Simulation summary

half-Heusler niobium iron antimonide, under biaxial strain of -2% in the (001) plane
functional: HSE06
theoretical band gap: 1.2 eV
observed: unstrained NbFeSb (F-43m): band gap 0.41 eV (room-temperature FTIR reflectance)

GaAl4N5 (I-4)
functional: HISS
theoretical band gap: 5.3 eV

YTi2TaO8 (I-4m2), using the LaTi2TaO8 cell parameters
functional: DD-r2SCANH
theoretical band gap: 4.8 eV

CaSc2Au3 (P4/mmm), using the CaY2Au3 cell parameters
functional: HSE06
theoretical band gap: 0.0 eV

Ca2PtAuP2 (P-6m2), +3% biaxial strain in the (001) plane
functional: HSE06
theoretical band gap: 0.0 eV

MoSi2-type Zr2Pd (I4/mmm), [110]–[001] shear strain: +3%
functional: HSE06
theoretical band gap: 0.0 eV

Pt2PdB (Imma)
functional: HSE06
theoretical band gap: 0.0 eV

Y2Sc2GaN5 (Immm)
functional: HSE06
theoretical band gap: 1.5 eV

Na2TaBiO6 (R3), under biaxial strain of +1.6% in the (0001) plane
functional: DD-r2SCANH
theoretical band gap: 3.1 eV

HgCd4Se4Te (Imm2), using the HgZn4Se4Te cell parameters
functional: r2SCAN
theoretical band gap: 0.9 eV

Ca2PH (P-3m1)
functional: SCAN+rVV10
theoretical band gap: 0.9 eV

NbNiCo4 (F-43m), using the NbIrCo4 cell parameters
functional: LDA (VWN)
theoretical band gap: 0.0 eV

CdAl4P4Te (R3m), uniaxial [11-20] strain of -2%
functional: HSE06
theoretical band gap: 0.6 eV

BeZn3S4 (P-43m)
functional: LDA
theoretical band gap: 2.8 eV

Sn2O3 (C2/m), -1% biaxial strain in the (001) plane
functional: LDA
theoretical band gap: 0.5 eV

L12 TiNi3
functional: HISS
theoretical band gap: 0.0 eV